{"compound": "Hf1 Mn3 Rh4", "space_group": "R-3m", "method": "r2SCAN", "formation energy from the elements [eV per atom]": -0.66}
{"compound": "Cr3 S4 Se2 V1", "space_group": "Imm2", "method": "r2SCAN", "computed E_gap [eV]": 0.17}
{"compound": "Mn2 S10 Sc7", "space_group": "C2/m", "method": "r2SCAN", "formation energy from the elements [eV per atom]": -1.94}
{"compound": "Ba1 Be4 O5", "space_group": "Cmm2", "method": "r2SCAN", "computed E_gap [eV]": 3.50}
{"compound": "Au1 Na5 O2 Te1", "space_group": "P4/mmm", "method": "r2SCAN", "volume [Å³ per atom]": 21.3}
{"compound": "LiScCl3", "space_group": "Fddd", "method": "r2SCAN", "formation energy from the elements [eV per atom]": -2.10}
{"compound": "Au2 Mg1 O4", "space_group": "I41/a", "method": "r2SCAN", "theoretical density [g/cc]": 9.66, "energy above the convex hull of competing phases [meV/atom]": -17, "cohesive energy of the solid [eV per atom]": 3.81}
{"compound": "Al1 Se3 Si1", "space_group": "R-3", "method": "r²SCAN+rVV10", "volume [Å³ per atom]": 22.6}
{"compound": "Fe5 Rh3", "space_group": "Im-3m", "method": "PBE", "theoretical density [g/cc]": 9.25, "energy above the convex hull of competing phases [meV/atom]": 13, "cohesive energy of the solid [eV per atom]": 5.25, "total density of states (TDOS) at EF [per eV per atom]": 0.57}
{"compound": "Be1 Fe1 H6 K2", "space_group": "P-3m1", "method": "r2SCAN", "formation energy from the elements [eV per atom]": -0.32}
{"compound": "Cl1 S1 Ti1", "space_group": "P1", "method": "r²SCAN+U+rVV10", "volume [Å³ per atom]": 21.6}
{"compound": "L10 TiRh", "method": "r2SCAN", "bulk elastic modulus [GPa]": 206}
{"compound": "Sb1 Se2 Tl1", "space_group": "P4/mmm", "method": "r²SCAN+rVV10", "volume [Å³ per atom]": 25.4, "experiment": "Sb1 Se2 Tl1 (Cmmm): volume = 28.21 Å³/atom (diffraction)"}
{"compound": "monoclinic tungsten(IV) oxide", "method": "r2SCAN", "theoretical density [g/cc]": 10.77, "energy above the convex hull of competing phases [meV/atom]": 2, "cohesive energy of the solid [eV per atom]": 6.64, "total density of states (TDOS) at EF [per eV per atom]": 0.13, "experiment": "density = 10.82 g/cm³ (δ, theoretical (X-ray) density), cohesive energy = 6.71 eV per atom (heats of formation)"}
{"compound": "CsOH·2H2O", "space_group": "P4mm", "system": "compare: structure", "method": "PBEsol", "PBEsol equilibrium volume [Å³ per atom]": 10.96, "energy of formation ΔEf (GGA-PBEsol) [eV per atom]": -1.247, "experiment": "CsH5O3 (Pca21): volume = 11.31 Å³/atom (diffraction)"}
{"compound": "Ge2 Mg1 Os1", "space_group": "Immm", "method": "r2SCAN", "volume [Å³ per atom]": 17.9}